With PET-MAD-S 1.6 (machine-learned potential), we obtain for the Ta-Nb-W compound Ta₃NbW₄ [#65] a mean atomic volume of 16.9 Å³/atom.
Calculations on In₅N₂PAs₂ [#160] (biaxial ε_∥ = +2.4%, (0001) plane) with DFT (r2SCAN) yield a mean atomic volume of 23.1 Å³/atom.
With PET-OMAD-S (machine-learned potential), we obtain for Y₂S₂Te [#71] a mean atomic volume of 29.1 Å³/atom.
Calculations on Ca2MgO3 [P-3m1] with hybrid DFT (HSE06) yield a mean atomic volume of 12.3 Å³/atom.
With r2SCAN+SOC, we obtain for mercury tin lead phosphide (Hg₂SnPbP₄) [#82] a mean atomic volume of 26.0 Å³/atom.
Calculations on Li2HfI6 [R-3] with DFT (LDA) yield a mean atomic volume of 30.8 Å³/atom.
With DFT-PBEsol, we obtain for chromium tin germanide (Cr₂SnGe₃) [#38] (remark: doubtful: it relaxed to a cell whose proportions differ from the given one's by over 8%) a mean atomic volume of 14.7 Å³/atom.
With optB86b-vdW, we obtain for YInSTe [R3m] a mean atomic volume of 29.5 Å³/atom.
Calculations on the Co-Al compound Co₇Al [#225] ([001] axis strained uniaxially by +1.5%) with PET-OMat-S (machine-learned potential) yield a mean atomic volume of 11.1 Å³/atom.
With DFT (r2SCAN), we obtain for In₂AlGaSbAs₃ [#25] a mean atomic volume of 27.0 Å³/atom.
With r2SCAN+D3(BJ), we obtain for Si₄GeC₃ [#215] (biaxial ε_∥ = -0.8%, (001) plane) a mean atomic volume of 12.4 Å³/atom.
Calculations on the Ta-Pt compound Ta₄Pt [#69] with MS1 yield a mean atomic volume of 17.0 Å³/atom.
Calculations on the Ta-Pd-Al compound TaPd₂Al [#123] with DFT-PBEsol yield a mean atomic volume of 14.9 Å³/atom.
Calculations on lanthanum indium sulfide (La₃InS) [#221] with M06-SX yield a mean atomic volume of 33.8 Å³/atom.
With PBE0, we obtain for tin mercury sulfide (SnHgS₂) [#160] a mean atomic volume of 26.7 Å³/atom.
With TPSS, we obtain for Al₃PAs₂ [#119] (biaxial ε_∥ = +2%, (001) plane) a mean atomic volume of 22.8 Å³/atom.
Calculations on beta-Si₃N₄ with GFN1-xTB (tight binding) yield a mean atomic volume of 11.3 Å³/atom. Experiment gives Si3N4 (P63/m) a volume of 10.39 Å³/atom (150 K, diffraction).
Calculations on the Mg-Rh-Ir compound Mg₄Rh₃Ir [#166] with revTPSS yield a mean atomic volume of 14.7 Å³/atom.
With hybrid DFT (HSE06), we obtain for yttrium silver telluride (YAgTe₂) [#19] a mean atomic volume of 30.0 Å³/atom.
With DFT-PBEsol, we obtain for Mn3HgS2Se2 [R3m] (remark: not the ground state) a mean atomic volume of 23.8 Å³/atom.
With AM05, we obtain for the Mg-Ca-Sc-In compound MgCaScIn [#216] a mean atomic volume of 24.7 Å³/atom.
With PET-OMAD-S (machine-learned potential), we obtain for iron silicide (FeSi) [#221] (under 6 GPa pressure) a mean atomic volume of 10.0 Å³/atom.
With DFT-PBEsol, we obtain for the Ta-Tl compound Ta₃Tl [#123] (under 1.5 GPa pressure) a mean atomic volume of 18.4 Å³/atom.
With MACE-MPA-0+D3(BJ) (machine-learned potential), we obtain for scandium aluminum nitride (ScAlN₂) [#123] (under 6 GPa pressure) a mean atomic volume of 9.7 Å³/atom.